Calculated properties

RePt5 in #65 | PET-OMat-S (machine-learned potential) | shear modulus (VRH average) 87.27 GPa | Young's modulus E in the Hill approximation 234.8 GPa | isotropic Poisson ratio (VRH) 0.345 | polycrystalline P-wave velocity 4.215 km/s | isotropic aggregate V_S 2.049 km/s | θ_D^el 275.1 K
YAgSeS in P3m1, +0.5% biaxial strain in the (0001) plane | DFT (r2SCAN) | softest optical mode frequency at q = 0 (negative if unstable) 12.13 cm⁻¹ | relative permittivity ε_r (electronic contribution, averaged over directions) 6.609 | static refractive index n(0) averaged over directions 2.571 | linear birefringence (e-ray index minus o-ray index) -0.025
Zn3WN4 in #121 | hybrid DFT (HSE06) (remark: doubtful) | hole effective mass (harmonic mean over directions) 1.660 m_0
Zr2VC3 in #139 | r²SCAN+rVV10 | heat of formation -0.74 eV atom⁻¹
MnPd5 in #65 | vdW-DF-C09 | density of states N(E) averaged over approximately E_F ± 0.2 eV 1.149 states/eV per atom | spin polarisation in the vicinity of the Fermi level 8.93 % | maximum spin magnetic moment on a single atom 3.843 μ_B
Lu2S2O6ClF in #6 | DFT-PBEsol | volume per atom 17.6 Å^3/atom
r-boron nitride, [11-20] axis strained uniaxially by +2% | DD-RSH-CAM | theoretical smallest direct gap 7.180 eV [measured: BN (hexagonal layered, P63/mmc): smallest direct gap 6.36 eV (film, 300 K, photocurrent excitation spectroscopy)]
ordered Ba0.25Sr0.75GaSi in #187 | DFT (r2SCAN) | volume per atom 24.6 Å^3/atom
chlorine in #64 | HSE06+D3 | a-axis lattice constant 6.757 angstrom | b-axis length 4.434 angstrom | c-axis length 8.433 angstrom | D_calc 1.864 g/cm³ | nearest-neighbor distance averaged over all atoms 1.971 angstrom | shortest Cl–neighbor distance in the first coordination shell 1.971 angstrom [measured: a = 6.29, b = 4.5, c = 8.21 Å (diffraction, on the paper's own axes), density 2030 kg/m³ (solid, solid at low temperature)]
Ba2ZrSnO6 in #225 | r²SCAN+rVV10 | theoretical band gap 4.90 eV [measured: BaZr0.5Sn0.5O3 (alloy, Pm-3m): band gap 4.2 eV (UV-vis diffuse reflectance at room temperature)]
HfZrV2Ge2 in I4mm | r²SCAN+SOC | heat of formation -0.71 eV atom⁻¹
ordered Mg0.5Cd0.5O in #122 | r²SCAN+D3(BJ)-ATM | hole effective mass (harmonic mean over directions) 1.027 m_0